MgY2GeS6 in P-6m2, at 8 GPa; DFT (LDA); DOS near E_F (about ±0.2 eV): 0.264 states/eV per atom
aluminum hydride (AlH₃) in R3̄c, at 3 GPa; WC; lowest Γ-point phonon frequency excluding acoustic modes (imaginary reported as negative): 275.2 cm⁻¹
Fe5Ni in Cmmm, +1% uniaxial strain along [100]; EAM (force field); E(ε) − E(0): 0.461 meV atom⁻¹; applied uniaxial stress (σ > 0 for tension): 1.312 GPa
In₄PAs₂Sb in Amm2; SevenNet-l3i5+D3(BJ) (machine-learned potential); polycrystalline shear modulus in the Voigt-Reuss-Hill approximation: 19.27 GPa; E_Hill: 51.17 GPa; Hill-averaged Poisson ratio: 0.328; hardness (Vickers, empirical estimate): 2.910 GPa; longitudinal acoustic velocity (polycrystalline average): 3.734 km s⁻¹; polycrystalline shear wave velocity: 1.891 km s⁻¹
scandium indium nitride (Sc₃InN₄) in P4/mmm; hybrid DFT (HSE06); calculated electronic band gap: 1.34 eV
sodium lithium sulfide (NaLiS) in P6₃/mmc; DFT (PBE); lowest Γ-point phonon frequency excluding acoustic modes (imaginary reported as negative): 100.8 cm⁻¹
magnesium zinc oxide (Mg₃ZnO₄) in R3̄m; DFT (PBEsol); calculated min. direct gap: 3.086 eV
Zr₃Al intermetallic in Pm3̄n; DFT (r2SCAN); formation energy from the elements: -0.27 eV/atom
thallium manganese fluoride (TlMnF₃) in Pm3̄m, uniaxial [001] strain of +2.25%; DFT (LDA); magnetic moment per atom: 0.00 μB per atom
ScCrMn in Amm2; DFT (PBE); atomic volume: 14.4 Å^3/atom
TiSnS₂Se₂ in Cm; SCAN (remark: doubtful: so small a gap may close between the k-points); calculated electronic band gap: 0.06 eV
lithium niobium sulfide (LiNbS₃) in R3̄, uniaxial [11̄00] strain of +1.5%; DFT (PBEsol) (remark: doubtful); average electron effective mass: 0.91 m_0
Na₃SbS₄ in I4̄3m, at 2 GPa; DFT (r2SCAN); atomic volume: 21.4 Å^3/atom [lab value: Na3SbS4 (P-421c) at ambient pressure: volume 23.39 Å³/atom (diffraction)]
gallium selenide (GaSe), 2D slab; PBE+D4; lowest Γ-point phonon frequency excluding acoustic modes (imaginary reported as negative): 54.49 cm⁻¹
molybdenum selenide (MoSe₂), 2D slab; SCAN; electron affinity: 3.97 eV
Sr₂AsH in P4/mmm, (001) in-plane biaxial strain of -2%; PET-OMAD-S (machine-learned potential); E(ε) − E(0): 6.854 meV atom⁻¹; ⟨σ_∥⟩ (tension positive): -2.212 GPa